Simulation summary

formula	symmetry	experiment	functional	remark	volume per atom [Å³ per atom]
In4Se3	Pnnm	-	PET-OMat-S+D3(BJ) (machine-learned potential)	-	27.5
SiO2	P6_222, No. 180	volume 13.23 Å³/atom (diffraction)	MACE-MPA-0+D3(BJ) (machine-learned potential)	-	13.8
TiWSi4	F222	-	DFT (LDA)	-	13.3
Hf2SnSiO8	P-1	-	SevenNet-l3i5 (machine-learned potential)	-	11.4
InGa2As3	P3m1	-	DFT-PBEsol	-	24.7
CdHg3S4	P-43m	-	PET-OMAD-S (machine-learned potential)	-	25.2
Ga5As4Sb	Cm, No. 8	-	PET-OMAD-S+D3(BJ) (machine-learned potential)	-	23.0
AgZr2 intermetallic	I4/mmm, No. 139	volume 21.08 Å³/atom (diffraction)	PET-MAD-S 1.6 (machine-learned potential)	-	21.4
HfCoSi	F-43m	-	PET-OMat-S (machine-learned potential)	-	16.1
hafnium titanium silicide HfTiSi4	Amm2, No. 38	-	DFT-PBE	-	15.4
TiGeSi2N4O2	P1, No. 1	-	SevenNet-0 (machine-learned potential)	-	13.6
palladium gallium aluminum germanide PdGa2Al2Ge	R3m, No. 160	-	PET-OMat-S (machine-learned potential)	-	18.9
AlB3N4	Pm	-	PET-OMat-S (machine-learned potential)	-	7.7
In2Ga2AlSb2As3	Cm, No. 8	-	DFT-PBE	-	28.4
yttrium tantalum oxide YTaO4	P2_1, No. 4	YTaO4 (P2/c): volume 12.21 Å³/atom (diffraction)	r²SCAN+D3(BJ)-ATM	-	11.8
BiCuSeO	P4/nmm, No. 129	-	DFT-r2SCAN	-	17.3
NaBaBi intermetallic	P-62m, No. 189	volume 36.16 Å³/atom (diffraction)	PET-OMat-S+D3(BJ) (machine-learned potential)	-	36.1
LaAu intermetallic	Cmcm, No. 63	-	DFT-PBEsol	-	26.6
vanadium ruthenium cobalt silicide V2RuCoSi2	Pmn2_1, No. 31	-	DFT-PBE	-	12.9
AlPO4	P2_1, No. 4	AlPO4 (P3221): volume 12.88 Å³/atom (298 K, diffraction)	SevenNet-l3i5 (machine-learned potential)	-	16.4
niobium arsenide NbAs	Cc, No. 9	NbAs (I41md): volume 17.39 Å³/atom (diffraction)	PET-OMAD-S (machine-learned potential)	-	17.2
In2PSb	P3m1	-	PET-OMAD-S (machine-learned potential)	-	29.7
tantalum arsenide TaAs2	C2/m, No. 12	-	DFT-PBE	-	18.3
Mg6SeSTe4	C2/m, No. 12	-	DFT-PBEsol	-	23.4
cadmium zinc oxide CdZnO2	P4/mmm, No. 123	-	MACE-MPA-0 (machine-learned potential)	-	12.1
Ba2Sr2Zr2SnPbO12	P-4m2, No. 115	-	MACE-MPA-0 (machine-learned potential)	-	15.2
Fe4Co6MnNi5	Fmmm	-	DFT (LDA)	doubtful	10.1
GeSiO4	P21	-	DFT-PBE	-	15.4
Ti2SnN3Br	P4/mmm, No. 123	-	DFT-PBEsol	-	12.9
sodium cobalt gallium oxide Na2CoGaO4	C2/m, No. 12	-	DFT-PBEsol	-	9.8
Al3As2P	Cmc21	-	r²SCAN+D3(BJ)-ATM	-	21.8
Li4H3O3Cl	P2_1/m, No. 11	-	DFT-PBEsol	-	10.9